Simulation summary

CoCuO₃ [R3̄], (112̄0) surface plane, 7.2 Å thick layer by HSE -> net magnetic moment μ 0.27 μ_B/atom
nickel aluminate spinel by optB88-vdW -> N(E) within ~0.4 eV of E_F 0.436 states/eV per atom, spin polarization P close to the Fermi level -99.95 %, largest local spin magnetic moment μ_spin 1.560 μ_B
Bi2SbSe3 [P-3m1], neutral Bi interstitial, 36-atom cell, from the pure elements by PET-MAD-S 1.6+D3(BJ) (machine-learned potential) -> defect formation enthalpy ΔH_f 1.90 eV
W₃Au [Pm3̄n] by optB86b-vdW (remark: doubtful: it includes the strain energy of another functional's geometry) -> heat of formation 0.33 eV/atom
YbTaO4 [P2/c], (010) surface, 16.0 Å film by HSE (remark: 4f levels left out) -> calculated electronic band gap 5.73 eV
RbFeS₂ [C2/m], Br-for-S substitution (2-fold site), 1 out of 20 by HSE -> net spin magnetisation per cell 1 μ_B, largest local spin magnetic moment μ_spin 3.497 μ_B
Cr₂Pd₂C [R3̄m], (101̄1) surface plane, 9.6 Å thick layer by HSE (remark: doubtful: it includes the strain energy of another functional's geometry) -> surface energy per unit area -0.38 J m-2
BaScAgSe₃ [P2₁/m] by GGA-PBEsol -> hole eff. mass (directional harmonic avg.) 0.404 mₑ
Sc₂Mo₂Cr₇Co [Pm], distant pair by r²SCAN -> minimum Co–Co separation 4.816 Å
Zn2SeMoO7 [P21], N substituting for O (site 6 of 7), 1 in 28 by r²SCAN -> energy of substitution 4.92 eV
InGa₂P₂Sb [Imm2], (010) surface plane, 10.3 Å thick layer by HSE -> calculated electronic band gap 0.72 eV
MgCd₅S₂Te₄ [P3m1], P-for-Te substitution (site 3 of 4), 1 out of 12 by r²SCAN -> calculated gap between the highest occupied and lowest unoccupied levels 0.000 eV
Ni₂AuAgSn₄ [C2/m], neutral Sn vacancy (next to 1 Ag, 2 Au and 3 Ni), calculated in a cell of 32 atoms by HISS -> N(E) within ~0.4 eV of E_F 0.376 states/eV per atom
TiMo₈ [I4/mmm], neutral Ti on the Mo site (next to 6 Mo and 2 Ti), calculated in a cell of 27 atoms by GAM -> N(E) within ~0.4 eV of E_F 0.605 states/eV per atom
RuIrO4 [Cmmm], N substituting for O (next to 2 Ir and 1 Ru), 1 in 16 by GGA-PBEsol -> energy of substitution 1.98 eV
Ti8C3N4 [C2/m], P substituting for C (site 2 of 2), 1 in 6 by HSE -> N(E) within ~0.4 eV of E_F 0.270 states/eV per atom
ScZrAl [I4mm] by MVS -> N(E) within ~0.2 eV of E_F 0.667 states/eV per atom, Fermi-surface average of v_F 3.756 10⁵ m/s
LiSrBi [P4/nmm], (100) surface plane, 9.6 Å thick layer by r²SCAN -> calculated lowest direct band-gap energy E_dir 0.667 eV
Cr₅Ir [P4/mmm], (110) surface plane, 8.0 Å thick layer by r²SCAN (remark: doubtful) -> WF 4.96 eV
Ta2RuFe3 [P63/mmc], neutral Ru-on-Fe antisite, 36-atom cell by r²SCAN -> average displacement of first-nearest-neighbor atoms away from the defect site 0.025 Å, maximum atomic displacement in the host lattice 0.070 Å
BaAu₄As₂ [C2/m], (100) surface plane, 12.0 Å thick layer by GGA-PBEsol -> surface energy per unit area 0.65 J m-2
In₂GaTe₃ [I4/mmm], (110) surface plane, 6.1 Å thick layer by r²SCAN -> average nearest-neighbor distance 2.938 Å, film thickness t from the outermost nuclear positions 3.438 Å, shortest interatomic distance 2.830 Å
Bi2O2Se [C2/c], (100) surface, 4.1 Å film by HISS+SOC -> calculated lowest direct band-gap energy E_dir 2.724 eV
Hf₃TiIn [Cmcm], (001) surface plane, 6.5 Å thick layer by r2SCAN+SOC -> N(E) within ~0.2 eV of E_F 1.093 states/eV per atom
Zr₄C₃P [R3̄m] by MACE-MPA-0 (machine-learned potential) (remark: without LO-TO splitting) -> top zone-centre optical mode 608 1/cm
orthorhombic copper germanate, two-dimensional crystal, thickness of 2 layers by LDA+U (remark: not the ground state) -> conduction band minimum below the vacuum level 6.27 eV
3R beta-CuCNS [R3m], Se-for-Cu substitution, 1 out of 16 by LDA -> calculated largest energy gap near the Fermi level 2.165 eV, calculated gap between the highest occupied and lowest unoccupied levels 0.000 eV [measured: undoped CuCNS (beta, hexagonal (rhombohedral), R3m): band gap 3.6 eV (powder, UV-visible absorption)]
HfZr4CN4 [I4mm], S substituting for N (site 2 of 4), 1 in 20 by HSE -> energy of substitution 2.13 eV
Hg₂SiS₄ [I4̄2m], (101) surface plane, 15.1 Å thick layer by LDA -> ionisation energy 6.27 eV
TiSn₂TaSe₆S₂ [Pm] by SOGGA -> N(E) within ~0.4 eV of E_F 0.291 states/eV per atom
Ca₆Mg₂N [Fm3̄m], neutral Ca vacancy, 36-atom supercell, elemental reference states by GGA-PBEsol -> defect formation enthalpy ΔH_f 1.35 eV
AlIn3P4 [Cmce] by HSE -> calculated electronic band gap 0.00 eV [measured: AlIn3P4 (alloy, P63mc): band gap 2.05 eV (nanostructure, 300 K, cathodoluminescence)]